Mg15ZnS16 (Im-3m) was studied in r2SCAN, where its electrons' distance to the next band at their edge equals 0.83 eV, its holes' least distance to the next band, among the states near their edge equals 0.00 eV, its hole mass in the lightest direction equals 1.01 mₑ, its hole mass in the heaviest direction equals 1.01 mₑ, its distance from the holes' edge to the other spin's equals 0.00 eV and its holes' distance to the next band at their edge equals 0.00 eV.

Within r2SCAN, Ga(OH)₂F (#2) is found to have an electrons' distance to the next band at their edge of 4.45 eV, a holes' least distance to the next band, among the states near their edge of 0.00 eV, a hole mass in the lightest direction of 3.08 mₑ, a hole mass in the heaviest direction of 23.91 mₑ, a distance from the holes' edge to the other spin's of 0.00 eV and a holes' distance to the next band at their edge of 0.09 eV.

Within r²SCAN+rVV10, MgSnO2(OH)2 (P21/c) is found to have an electrons' distance to the next band at their edge of 2.22 eV, a holes' least distance to the next band, among the states near their edge of 0.00 eV, a hole mass in the lightest direction of 2.69 mₑ, a hole mass in the heaviest direction of 9.60 mₑ, a distance from the holes' edge to the other spin's of 0.00 eV and a holes' distance to the next band at their edge of 0.07 eV.

Dy2Hf2O7 (Fd-3m) was studied in r²SCAN+rVV10, where its electrons' distance to the next band at their edge equals 2.03 eV, its holes' least distance to the next band, among the states near their edge equals 0.00 eV, its hole mass in the lightest direction equals 1.35 mₑ, its hole mass in the heaviest direction equals 1.35 mₑ, its distance from the holes' edge to the other spin's equals 0.00 eV and its holes' distance to the next band at their edge equals 0.00 eV.

Ba₆WH₆O₆ (#148) was studied in r²SCAN+rVV10, where its electrons' distance to the next band at their edge equals 0.89 eV, its holes' least distance to the next band, among the states near their edge equals 0.61 eV, its hole mass in the lightest direction equals 0.78 mₑ, its hole mass in the heaviest direction equals 1.22 mₑ, its distance from the holes' edge to the other spin's equals 0.00 eV and its holes' distance to the next band at their edge equals 0.80 eV.

epsilon-GaSe was studied in r2SCAN, where its electrons' distance to the next band at their edge equals 0.94 eV, its holes' least distance to the next band, among the states near their edge equals 1.09 eV, its hole mass in the lightest direction equals 0.14 mₑ, its hole mass in the heaviest direction equals 1.38 mₑ, its distance from the holes' edge to the other spin's equals 0.00 eV and its holes' distance to the next band at their edge equals 1.28 eV. When it is measured, the hole mass is 1.1 m_e (epsilon (AB stacking), in the basal plane, 85 K, ARPES).

Within r²SCAN+rVV10, LiGaSn₂O₆ (#34) is found to have an electrons' distance to the next band at their edge of 2.74 eV, a holes' least distance to the next band, among the states near their edge of 0.00 eV, a hole mass in the lightest direction of 1.35 mₑ, a hole mass in the heaviest direction of 15.25 mₑ, a distance from the holes' edge to the other spin's of 0.00 eV and a holes' distance to the next band at their edge of 0.17 eV.

Within r²SCAN+rVV10, K2SrTeI2 (Ibam) is found to have an electrons' distance to the next band at their edge of 0.09 eV, a holes' least distance to the next band, among the states near their edge of 0.06 eV, a hole mass in the lightest direction of 0.42 mₑ, a distance from the holes' edge to the other spin's of 0.00 eV and a holes' distance to the next band at their edge of 0.18 eV.

GeSi2O6 (C2/c) was studied in r²SCAN+rVV10, where its electrons' distance to the next band at their edge equals 2.19 eV, its holes' least distance to the next band, among the states near their edge equals 0.22 eV, its hole mass in the lightest direction equals 1.72 mₑ, its hole mass in the heaviest direction equals 4.56 mₑ, its distance from the holes' edge to the other spin's equals 0.00 eV and its holes' distance to the next band at their edge equals 0.42 eV.

Within r²SCAN+rVV10, K2TeO3 (P-3) is found to have an electrons' distance to the next band at their edge of 1.18 eV, a holes' least distance to the next band, among the states near their edge of 0.29 eV, a hole mass in the lightest direction of 1.55 mₑ, a hole mass in the heaviest direction of 5.02 mₑ, a distance from the holes' edge to the other spin's of 0.00 eV and a holes' distance to the next band at their edge of 0.45 eV.

Li₆MgTe₄ (#227) was studied in r²SCAN+rVV10, where its electrons' distance to the next band at their edge equals 0.00 eV, its holes' least distance to the next band, among the states near their edge equals 0.00 eV, its hole mass in the lightest direction equals 0.92 mₑ, its hole mass in the heaviest direction equals 0.92 mₑ, its distance from the holes' edge to the other spin's equals 0.00 eV and its holes' distance to the next band at their edge equals 0.00 eV.

Within r²SCAN+rVV10, Cd(OH)F (#19) is found to have an electrons' distance to the next band at their edge of 4.51 eV, a holes' least distance to the next band, among the states near their edge of 0.00 eV, a hole mass in the lightest direction of 2.91 mₑ, a hole mass in the heaviest direction of 4.53 mₑ, a distance from the holes' edge to the other spin's of 0.00 eV and a holes' distance to the next band at their edge of 0.04 eV.

Within r²SCAN+rVV10, Sm₆MoO₁₂ (#148) is found to have an electrons' distance to the next band at their edge of 0.17 eV, a holes' least distance to the next band, among the states near their edge of 0.00 eV, a hole mass in the lightest direction of 2.58 mₑ, a hole mass in the heaviest direction of 8.69 mₑ, a distance from the holes' edge to the other spin's of 0.00 eV and a holes' distance to the next band at their edge of 0.20 eV.

Within r²SCAN+rVV10, ordered Cs₁.₅K₀.₅TeO₃ (#164) is found to have an electrons' distance to the next band at their edge of 1.13 eV, a holes' least distance to the next band, among the states near their edge of 0.00 eV, a hole mass in the lightest direction of 2.44 mₑ, a hole mass in the heaviest direction of 18.83 mₑ, a distance from the holes' edge to the other spin's of 0.00 eV and a holes' distance to the next band at their edge of 0.20 eV.

Within r2SCAN, CaSnF₆ (#14) is found to have an electrons' distance to the next band at their edge of 0.80 eV, a holes' least distance to the next band, among the states near their edge of 0.00 eV, a hole mass in the lightest direction of 27.36 mₑ, a distance from the holes' edge to the other spin's of 0.00 eV and a holes' distance to the next band at their edge of 0.01 eV.

CaO (#194) was studied in r2SCAN, where its electrons' distance to the next band at their edge equals 0.95 eV, its holes' least distance to the next band, among the states near their edge equals 0.00 eV, its hole mass in the lightest direction equals 1.61 mₑ, its hole mass in the heaviest direction equals 1.69 mₑ, its distance from the holes' edge to the other spin's equals 0.00 eV and its holes' distance to the next band at their edge equals 0.00 eV.

Within r²SCAN+rVV10, ScSbO4 (P21/c) is found to have an electrons' distance to the next band at their edge of 1.01 eV, a holes' least distance to the next band, among the states near their edge of 0.28 eV, a hole mass in the lightest direction of 1.84 mₑ, a hole mass in the heaviest direction of 2.06 mₑ, a distance from the holes' edge to the other spin's of 0.00 eV and a holes' distance to the next band at their edge of 0.35 eV.

Within r²SCAN+rVV10, BiGaF₈ (#12) is found to have an electrons' distance to the next band at their edge of 0.47 eV, a holes' least distance to the next band, among the states near their edge of 0.01 eV, a hole mass in the lightest direction of 14.83 mₑ, a distance from the holes' edge to the other spin's of 0.00 eV and a holes' distance to the next band at their edge of 0.17 eV.

α-PbO2-type GeO₂ (#60) was studied in r²SCAN+rVV10, where its electrons' distance to the next band at their edge equals 3.91 eV, its holes' least distance to the next band, among the states near their edge equals 0.03 eV, its hole mass in the lightest direction equals 0.89 mₑ, its hole mass in the heaviest direction equals 13.05 mₑ, its distance from the holes' edge to the other spin's equals 0.00 eV and its holes' distance to the next band at their edge equals 0.15 eV.

Within r²SCAN+rVV10, CsTbTeCl2 (P4/mbm) is found to have an electrons' distance to the next band at their edge of 0.00 eV, a holes' least distance to the next band, among the states near their edge of 0.00 eV, a hole mass in the lightest direction of 0.48 mₑ, a hole mass in the heaviest direction of 0.93 mₑ, a distance from the holes' edge to the other spin's of 0.00 eV and a holes' distance to the next band at their edge of 0.00 eV.

AlGeAsO₆ (#102) was studied in r²SCAN+rVV10, where its electrons' distance to the next band at their edge equals 1.56 eV, its holes' least distance to the next band, among the states near their edge equals 0.51 eV, its hole mass in the lightest direction equals 1.24 mₑ, its hole mass in the heaviest direction equals 1.84 mₑ, its distance from the holes' edge to the other spin's equals 0.00 eV and its holes' distance to the next band at their edge equals 0.81 eV.

Li₂CdGeS₄ (#82) was studied in r2SCAN, where its electrons' distance to the next band at their edge equals 0.86 eV, its holes' least distance to the next band, among the states near their edge equals 0.00 eV, its hole mass in the lightest direction equals 1.31 mₑ, its hole mass in the heaviest direction equals 1.66 mₑ, its distance from the holes' edge to the other spin's equals 0.00 eV and its holes' distance to the next band at their edge equals 0.00 eV.

Ga2AlGe3As3O18 (P321) was studied in r²SCAN+rVV10, where its electrons' distance to the next band at their edge equals 3.14 eV, its holes' least distance to the next band, among the states near their edge equals 0.02 eV, its hole mass in the lightest direction equals 0.57 mₑ, its hole mass in the heaviest direction equals 8.30 mₑ, its distance from the holes' edge to the other spin's equals 0.00 eV and its holes' distance to the next band at their edge equals 0.31 eV.

LiDyO2 (R-3m) was studied in r²SCAN+rVV10, where its electrons' distance to the next band at their edge equals 3.46 eV, its holes' least distance to the next band, among the states near their edge equals 0.11 eV, its hole mass in the lightest direction equals 1.43 mₑ, its hole mass in the heaviest direction equals 2.69 mₑ, its distance from the holes' edge to the other spin's equals 0.00 eV and its holes' distance to the next band at their edge equals 0.38 eV.